First-principles data

CoFeLaSi₂ [I4̄m2, No. 119] by r²SCAN => largest atomic moment 1.42 μB, magnetisation 0.00 T, size of the spin polarisation at Fermi level 0.0 %
Sn₂ZrO₆ [P4₂/mnm, No. 136] by r²SCAN => density 6.33 g/cm³, energy above competing phases 47 meV/atom, cohesive energy 5.70 eV/atom
CrSrO₄ [P2₁/m, No. 11], (110) slab by band alignment in G0W0 (on r2SCAN's bands) => ionisation energy by G0W0 8.77 eV, electron affinity by G0W0 at the most stable face 3.89 eV
30 nm of silicon doped with arsenic to 1×10²¹ cm⁻³ over a background boron concentration of 1×10¹⁸ cm⁻³ following a 0.024 s anneal at 1250 °C with 0.8 times the interstitial density by r2SCAN solubility by mass action in a pair-diffusion simulation => active dopant at the surface 18.7 10¹⁹ cm⁻³
SrPbTeO6 [P312] by HSE06 => calculated least direct gap 3.50 eV
MgK₂Te₂ [Ibam, No. 72] by r2SCAN+rVV10 => density 3.22 g/cm³, energy above competing phases -24 meV/atom, cohesive energy 2.96 eV/atom
In4AsSb3 on AlGa3Sb4 at +0.6% strain, anion first by VASP (PBE) (remark: positive if it keeps its carrier in the second material) => valence band offset -0.176 eV, conduction band offset -0.528 eV
AlAg₂Sc [Fm3̄m, No. 225] by r2SCAN+rVV10 => volume 17 Å³/atom [expt.: volume 17.68 Å³/atom (diffraction)]
KLaBe4N4 [I4/mcm] by HSE06 => calculated least direct gap 2.95 eV
Ge with 45% Si, doped with 10^17.8 cm⁻³ Al, grown at 600 °C with 10^−1 bar of hydrogen, annealed at 300 °C by HSE (25% exact exchange in Si, 33% in Ge) defect energies with mass action (remark: an upper limit) => log10 of the compensating charge per cm³ 12
La₂AsTe [P4/mmm, No. 123], (110) slab by PBE => work function 3.0 eV
MgKP [P4/nmm, No. 129] by HSE06 => calculated least direct gap 2.63 eV
scheelite VErO₄ by r²SCAN => formation energy -3.3 eV/atom
HfPbO₄ [P4̄2₁m, No. 113] by r2SCAN+rVV10 => magnetic moment 0.0 μB/atom
Ga₂Cu₂Er [I4/mmm, No. 139] by r²SCAN => density 8.69 g/cm³, energy above competing phases 19 meV/atom, states at Fermi level 0.45 per eV per atom
BiLiK₂ [P6₃/mmc, No. 194] by HSE06+D3 => calculated band gap 0.8 eV
NiBaGe [Pnma, No. 62], (100) slab, non-spin-polarized by r²SCAN => surface energy 0.8 J/m2
VTa₂B₆ [P6/mmm, No. 191] by r²SCAN => formation energy -0.7 eV/atom
Pb₂SiO₅ [C2/c, No. 15], (100) slab by DD-RSH-CAM, with the vacuum from r2SCAN+rVV10 => ionisation energy by DD-RSH-CAM 7.63 eV, electron affinity by DD-RSH-CAM 3.76 eV
BaSiN₂ [Cmce, No. 64] by r2SCAN+rVV10 => magnetic moment 0.0 μB/atom
InLi₃Cs₂S₄ [Ibam, No. 72] by r²SCAN => calculated band gap 3.5 eV
Cs2NiF6 [Fm-3m] by r²SCAN => density 4.14 g/cm³, energy above competing phases -118 meV/atom, cohesive energy 3.73 eV/atom
Ta₃NaN₅ [Cmcm, No. 63], (010) slab by PBE => surface energy 0.8 J/m2
CuInS2, doped with 10^15 cm⁻³ As, grown at 350 °C with anion share 1 and copper share 1 by VASP (PBEsol) => log10 of the holes per cm³ 19.92, log10 of the compensating charge per cm³ 13.66, supersaturation -0.0873 eV
monoclinic AlGaO₃, (100) slab by r²SCAN => surface energy 0.8 J/m2
GaCaN [P4/nmm, No. 129] by r2SCAN+rVV10 => density 4.37 g/cm³, energy above competing phases -9 meV/atom, cohesive energy 4.25 eV/atom, states at Fermi level 0.14 per eV per atom [expt.: GaCaN (phase not stated): density 4.29 g/cm³ (tetragonal)]
GaN: the GaN(10−10) surface with 4 Mg added and 3 Ga removed, structure 1b8fa8 by our DFT code (PBEsol) => energy from the start 1.04 eV
PbAgLa [P6̄2m, No. 189] by r²SCAN => calculated band gap 0.0 eV
MoSi2-type Zr2Pd [I4/mmm] by r2SCAN+rVV10 => density 8.07 g/cm³, energy above competing phases -39 meV/atom, cohesive energy 5.96 eV/atom, states at Fermi level 0.60 per eV per atom [expt.: Zr2Pd (amorphous): density 7.84 g/cm³ (melt-spun metallic glass, nominal composition)]
ReCuO₄ [I4̄, No. 82] by r2SCAN+rVV10 => volume 15 Å³/atom
(2/3 ML H + 1/3 ML I)/Si(111) under an applied strain of −2% by our DFT code (LDA) => grafting energy -0.284 eV per site, ionisation potential 4.88 eV, electron affinity 4.62 eV
Mg3Rh [P63cm] by r²SCAN => magnetic moment 0.0 μB/atom